Ti4SnBiN2 (P-6m2, no. 187), point defect V_N⁰, 32-atom simulation cell; r2SCAN+rVV10; density of states N(E) averaged over approximately E_F ± 0.4 eV 0.638 states/eV per atom
Y2AuZn (Fm-3m, no. 225); PBEsol; average volume per atom 22.1 Å^3/atom
Li3CeBi2 (C2/m); MACE-MPA-0 (machine-learned potential); average volume per atom 23.9 Å^3/atom; vs experimental value: Li3CeBi2 (P-3m1): volume 23.63 Å³/atom (200 K, diffraction)
NaGeSbO5 (C2/c, no. 15), point defect Al_Ge, on 1 of 6 sublattice sites; PET-OMat-S (machine-learned potential); substitution energy -1.79 eV
CdAl4Sb2As2Se (Pm, no. 6); PBEsol+D3 (remark: doubtful: it includes the strain energy of another functional's geometry); E_form -0.30 eV per atom
Co5Ga6 (Immm, no. 71), (001) surface plane, 18.0 Å thick; HSE06 (remark: doubtful: it includes the strain energy of another functional's geometry); surface formation energy 1.67 J m⁻²
Sr8Te5Se (C2/m, no. 12); PBEsol; density of states N(E) averaged over approximately E_F ± 0.4 eV 0.295 states/eV per atom; E_mix (ref. Sr4Te3 and Sr4Se3, both R-3m) 6.986 meV atom⁻¹
Sr2CoTaO6 (Fm-3m, no. 225), point defect Mn_Co, on 1 of 4 sublattice sites; r2SCAN; cell parameter a 7.899 angstrom; avg. dopant–NN distance (6 neighbors) 1.919 angstrom; relative change in volume per atom 5.247 %
W2MoSeS3Te2 (Cm, no. 8); HSE06+D3; mass per unit volume 8.024 g cm⁻³; average nearest-neighbor distance 2.471 angstrom; cell parameter a 16.94 angstrom; unit cell dimension b 3.278 angstrom; c 6.961 angstrom; ∠(a, c) of the conventional cell 106.8 degrees
Ta8Nb (I4/mmm, no. 139), point defect O_i⁰, 27-atom simulation cell; HSE06; density of states N(E) averaged over approximately E_F ± 0.4 eV 0.908 states/eV per atom
Pt2AuZn3 (P4/mmm, no. 123), (110) surface plane, 4.0 Å thick; r2SCAN+SOC (remark: doubtful: it includes the strain energy of another functional's geometry); surface formation energy 1.51 J m⁻²
LuSb2O4Cl (P4/mmm); HISS; calculated largest energy gap near the Fermi level 2.260 eV; calculated energy gap between occupied and unoccupied states 2.260 eV
VPd2Zn (P4/mmm); SevenNet-l3i5 (machine-learned potential); average volume per atom 14.5 Å^3/atom
SrPtAs2 (Cmcm, no. 63); r2SCAN; average volume per atom 22.1 Å^3/atom
Mg2Ga (P-62m, no. 189), (10-10) surface plane, 9.4 Å thick; r2SCAN; density of states N(E) averaged over approximately E_F ± 0.2 eV 0.287 states/eV per atom
In8N3As5 (I-4m2, no. 119), point defect V_N⁰ (site 1 of 2), 32-atom simulation cell; r2SCAN+D3(BJ)-ATM; density of states N(E) averaged over approximately E_F ± 0.4 eV 0.243 states/eV per atom
RbHS (Cmcm), neutral H interstitial, 24-atom cell, from the pure elements; MS0 (remark: doubtful: it includes the strain energy of another functional's geometry); formation energy E_f 1.72 eV
NiAgCu4Al2 (R3m), neutral Al-on-Cu antisite (next to 3 Ag, 6 Al, 2 Cu and 3 Ni), 32-atom cell; r2SCAN+rVV10; density of states N(E) averaged over approximately E_F ± 0.4 eV 0.294 states/eV per atom
BiTeO4 (P1, no. 1), point defect Sb_Te (3-fold site), on 1 of 8 sublattice sites; PBEsol (remark: doubtful); total spin magnetic moment of the cell 0.333 μ_B; highest spin magnetic moment among all atomic sites 0.044 μ_B
Tl2Cu2SnSe4 (Fmm2, no. 42), (110) surface plane, 8.0 Å thick; HISS; calculated direct gap E_g,dir 1.958 eV
Ga2VPO8 (P-4, no. 81); r2SCAN (remark: doubtful); m_e* 3.15 mₑ
AgCr4AlS8 (F-43m, no. 216), point defect V_Cr⁰, 28-atom supercell, elemental reference states; PBEsol (remark: not the ground state); formation energy E_f 3.03 eV
SrGeN2 (I-42d, no. 122), (110) surface plane, 8.0 Å thick; GLLB-SC; calculated energy band gap 4.07 eV
In3AlSb4 (P3m1, no. 156), (11-20) surface plane, 9.1 Å thick; HSE06; electron affinity (EA) 3.61 eV